Computed values

With PBE, we obtain for Ba2ZrTiO6 [P4/mmm] (+3% biaxial strain in the (001) plane) a calculated band gap of 1.73 eV. Experimentally, unstrained Ba2ZrTiO6 (alloy, Pm-3m) has a band gap of 3.3 eV (diffuse reflectance). Calculations on NbVC [P3m1] (+4.5% biaxial strain in the (11-20) plane, other dimensions held) with vdW-DF-cx yield a calculated band gap of 0.00 eV. Calculations on SnHfO4 [P-42_1m, no. 113] (uniaxially strained by -1.5% along [110]) with HSE06@PBE yield a calculated band gap of 4.50 eV. Calculations on wurtzite beryllium telluride (ε_biax = -3.6% in the (0001) plane, all other strains zero) with HSE06@PBE yield a calculated band gap of 2.48 eV. In the lab, unstrained BeTe (F-43m) shows a band gap of 2.8 eV (indirect). Calculations on Ta2O5 [Cmmm] (+2% biaxial strain in the (100) plane, other dimensions held) with optB88-vdW yield a calculated band gap of 2.15 eV. Experiment gives unstrained Ta2O5 (phase not stated) a band gap of 4.2 eV (300 K). With revTPSS, we obtain for cubic barium titanate [Pm-3m, no. 221] a calculated band gap of 1.80 eV. As measured, BaTiO3 (Pm-3m) has a band gap of 3.41 eV (thermal gap from high-temperature equilibrium conductivity (above 600 C), conductivity minimum vs PO2). With PBEsol, we obtain for ordered In0.75Ga0.25As [R3m, no. 160] (with the lattice vectors of In3GaP4) (remark: doubtful: the gap is so narrow that the bands may be crossed or inverted) a calculated band gap of 0.08 eV. Measurements on unstrained In0.75Ga0.25As (alloy, F-43m) find a band gap of 0.57 eV (12 K, band-to-band photoluminescence peak). Calculations on NaBeSb [P6_3/mmc, no. 194] (-0.8% (0001) biaxial strain) with HSE06@PBE yield a calculated band gap of 1.42 eV. With HSEsol, we obtain for cesium lithium chromate [F-43m, no. 216] a calculated band gap of 4.14 eV. Calculations on LiMgF3 [Pm-3m, no. 221] with r²SCAN yield a calculated band gap of 4.82 eV. With HSE06@PBE, we obtain for KMgCO3F [P-6m2, no. 187] a calculated band gap of 5.51 eV. Calculations on cubic perovskite calcium hafnate [Pm-3m, no. 221] with vdW-DF yield a calculated band gap of 3.67 eV. With rev-vdW-DF2, we obtain for CdSn2GeO4 [Cm] (on the lattice of ZnSn2GeO4) a calculated band gap of 0.71 eV. With r²SCAN+rVV10, we obtain for tungsten diselenide [R3m, no. 160] (with the lattice vectors of WS2) a calculated band gap of 0.88 eV. Experiment gives unstrained WSe2 (2H) a band gap of 1.2 eV (indirect, bulk, approximate). Calculations on ordered Al0.5In0.5GaO3 [P-3m1, no. 164] with HSE06 yield a calculated band gap of 3.89 eV. Calculations on cubic strontium stannate [Pm-3m, no. 221] with HSE06 yield a calculated band gap of 2.69 eV. Measurements on SrSnO3 (Pnma) find a band gap of 4.0 eV (approximate value). Calculations on TaW [Cmmm, no. 65] (+2.4% (001) biaxial strain) with rev-vdW-DF2 yield a calculated band gap of 0.00 eV. Calculations on GeSiN2O [Cm] (-1.5% biaxial strain in the (001) plane) with HSE06@PBE yield a calculated band gap of 5.13 eV. Calculations on Pb2ZrTiO6 [P4/mmm] with HSE06 yield a calculated band gap of 2.85 eV. Calculations on In4As3P [P-43m] (+2.4% biaxial strain in the (001) plane) with HSE06 (remark: doubtful: the step to a band edge, which was taken from another method's bands, may not hold here) yield a calculated band gap of 0.00 eV. With B3LYP, we obtain for ordered Si0.5Ge0.5 [Pmm2, no. 25] (-1.5% (001) biaxial strain) a calculated band gap of 1.38 eV. In the lab, Si0.5Ge0.5 (alloy, amorphous) shows an optical gap of 1.43 eV (film, hydrogenated a-Si,Ge:H, about 50 at.% Ge, magnetron sputtered, Tauc plot). Calculations on copper gallium oxide [Cmc2_1, no. 36] (2.5 GPa) with PBEsol+U (remark: doubtful: so small a gap may close between the k-points) yield a calculated band gap of 0.06 eV. Experimentally, CuGaO2 (delafossite) at ambient pressure has an optical gap of 3.6 eV (direct absorption edge). Calculations on Sr2ZrPbO6 [Pmm2, no. 25] with SCAN yield a calculated band gap of 1.30 eV. With HSE06@PBE, we obtain for InGaAl2N4 [P3m1] a calculated band gap of 2.07 eV. With LDA, we obtain for CoNi3Si8 [Pmmm, no. 47] a calculated band gap of 0.00 eV. With PBE, we obtain for a sheet of Sn2GeSe6 a calculated band gap of 0.51 eV. With PBE, we obtain for CuPt-ordered GaAlAs2 [R3m] (+0.75% uniaxial strain along [0001]) a calculated band gap of 0.64 eV. Calculations on MgCdZnO3 [Cm] (Cm order with 50% unlike pairs) with HSE06@PBE yield a calculated band gap of 2.35 eV. Calculations on ordered In0.75Ga0.25P [P-43m, no. 215] (-3.6% strain along the [110] axis, no transverse cell relaxation) with PBE+D3(BJ) yield a calculated band gap of 0.86 eV. In the lab, In0.75Ga0.25P (P63mc) shows a band gap of 1.6 eV (nanostructure, 10 K, photoluminescence assigned to band-to-band emission). Calculations on Sn2Ge2Se3Te [Pm] (+3.38% shear strain between [010] and [001]) with GW (G0W0@PBE) yield a calculated band gap of 0.81 eV. With PBEsol, we obtain for zinc metagermanate [Ibam, no. 72] a calculated band gap of 2.27 eV. Calculations on rutile hafnium oxide [P4_2/mnm, no. 136] with GW (G0W0@PBE) yield a calculated band gap of 5.66 eV. Measurements on HfO2 (phase not stated) find a band gap of 5.6 eV.